Simulation summary

HfSn3O8 (space group Cmmm), -2.25% biaxial strain in the (100) plane; DFT (PBEsol); lattice constant a 6.827 Å; lattice constant b 6.627 Å; lattice constant c 6.283 Å; density 7.741 g/cm³; mean distance to the nearest neighbour 2.036 Å; shortest distance from Hf to its first shell of neighbours 2.026 Å
BaSnZrTiO6 (space group No. 99), (001)-plane biaxial strain: -0.75%; MACE-MPA-0 (machine-learned potential); volume 14.7 Å³/atom
C14H14N4O6 (space group P-1), at 0.5 GPa; PET-OMat-S+D3(BJ) (machine-learned potential); volume 8.6 Å³/atom; vs experiment: C14H14N4O6 (P-1) at ambient pressure: volume 9.12 Å³/atom (100 K, diffraction)
MoFe2B4 (space group No. 71), (001)-plane biaxial strain: +2%; DFT (PBEsol); volume 8.3 Å³/atom; vs experiment: unstrained MoFe2B4 (Immm): volume 8.47 Å³/atom (diffraction)
Sn6CO2 (space group No. 162); r2SCAN+rVV10; density of states within about 0.2 eV of the Fermi level 0.335 states/eV per atom
Mg2Hg2ZnS5 (space group R3m); LMBJ; calculated smallest direct gap 1.618 eV
Hf2Zr2Al3 (space group P6/mmm); HSE06 hybrid DFT; volume 19.3 Å³/atom
Ti6Al2P (space group No. 189); PET-OMat-S (machine-learned potential); volume 16.4 Å³/atom